DFT results

rhombohedral Sb2Te3 [R-3m], geometry: r2SCAN-rVV10 / G0W0 from HSE06 / calculated least direct gap 0.50 eV
dwornikite (NiSO4·H2O) / revPBE+D3 (remark: D3 may have made this false) / volume 9.8 Å³ per atom; vs measured: volume = 9.52 Å³/atom (273 K, diffraction)
Ru / RPBE / bulk modulus 297 GPa; vs measured: bulk modulus = 314 GPa (single crystal, 295 K)
Zn2MoO7Te [P21] / r²SCANh / formation energy -1.69 eV per atom
ZrPt [Cmcm], on the r2SCAN structure / RPA (remark: from hcp Zr) / formation energy -1.13 eV per atom; vs measured: formation enthalpy = -190 kJ/mol
rock salt LiH / SCAN / formation energy -0.49 eV per atom; vs measured: formation enthalpy = -21.61 kcal/mol, or -0.4686 eV/atom (rock-salt, 298 K)
nine-layer rhombohedral RuBaO3 / r²SCAN+D4 / volume 13.7 Å³ per atom; vs measured: volume = 13.78 Å³/atom (diffraction)
chalcocyanite (CuSO4) / RPBE (remark: it relaxed far from the starting structure) / spin moment of Cu 0.56 μB; vs measured: ordered moment = 0.83 μB (for Cu, 4.2 K)
KI [Fm-3m], on the r2SCAN+rVV10 structure / DD-r²SCANH with spin-orbit coupling / calculated least direct gap 6.32 eV; vs measured: band gap = 6.0 eV (rocksalt)
Hg3Tl2Se4 [C2/c] / r2SCAN / volume 29.3 Å³ per atom; vs measured: volume = 27.26 Å³/atom (293 K, diffraction)
Na2ZnGe2Se6 [I4/mcm], on the r2SCAN+rVV10 structure / G0W0 from r²SCAN / calculated band gap 2.77 eV; vs measured: Na2ZnGe2Se6 (tetragonal): band gap = 2.36 eV
CuAl2-type FeGe2 / LAK (remark: in its own antiferromagnetic order) / magnetic moment 0.00 μB per atom
cubic MnKCs2F6 / revPBE / spin moment of Mn 3.21 μB
Cu2La [P6/mmm] / LAK / formation energy -0.17 eV per atom
L21 InTiPd2 / PBEsol / volume 16.1 Å³ per atom
L12 In3Yb / HSE06+D3 / volume 23.4 Å³ per atom; vs measured: volume = 24.51 Å³/atom (diffraction)
GdSi [Pnma] / PBE / lattice constant a 8.024 Å / lattice constant b 3.869 Å / lattice constant c 5.769 Å; vs measured: a = 7.973, b = 3.858, c = 5.753 Å (diffraction, on the paper's own axes)
Ag8GeS6 [Pna21] / MS2 (remark: it relaxed far from the starting structure) / formation energy -0.10 eV per atom; vs measured: formation enthalpy = -287.9 kJ/mol (powder, 298 K, EMF with Ag4RbI5 solid electrolyte)
skutterudite IrAs3 / SCAN / volume 19.0 Å³ per atom; vs measured: volume = 18.97 Å³/atom (diffraction)
L21-AlTiNi2 / rVV10 / lattice constant a 5.915 Å; vs measured: a = 5.87 Å (Cu2AlMn type (L21))
C14 TiCr2 [P63/mmc] / AM05 / volume 13.0 Å³ per atom; vs measured: volume = 14.05 Å³/atom (diffraction)
rock salt YN [Fm-3m] / LDA / formation energy -2.06 eV per atom; vs measured: formation enthalpy = -71.5 kcal/mol (fcc, 298 K)
FeHoO3 [Pnma] / r²SCANh (remark: 4f moments left out) / spin moment of Fe 3.93 μB; vs measured: ordered moment = 4.6 μB (for Fe, neutron diffraction)
Er2Ba3P4S16 [Pbcn] / rev-vdW-DF2 / volume 24.4 Å³ per atom; vs measured: volume = 24.56 Å³/atom (293 K, diffraction)
rock salt TiC / r²SCAN+D3 / elastic constant C33 554 GPa / elastic constant C44 191 GPa / elastic constant C66 191 GPa; vs measured: C44 = 175 GPa (NaCl structure)
FeK2Ge3Se8 [P21] / MS2 / magnetic moment 0.00 μB per atom
CsCl-type NH4Cl [P-43m] / r²SCAN+D4 / lattice constant a 3.810 Å
cubic perovskite PbCsCl3 / r2SCAN / cohesive energy 3.25 eV per atom
tetragonal InAgS2 / LDA / formation energy -0.43 eV per atom
In4Te3 [Pnnm] / PBEsol / formation energy -0.25 eV per atom; vs measured: formation enthalpy = -235.5 kJ/mol (powder, 298.15 K, bomb calorimetry of the reaction with Te to InTe)
Sb2O5 [C2/c] / vdW-DF2 / lattice constant a 13.152 Å / lattice constant b 4.983 Å / lattice constant c 5.599 Å / cell angle β 103.46 degrees; vs measured: a = 12.65, b = 4.78, c = 5.42 Å (powder, X-ray diffraction, on the paper's own axes)
Heusler GaVCo2 / r²SCAN0 / volume 12.5 Å³ per atom; vs measured: volume = 12.08 Å³/atom (diffraction)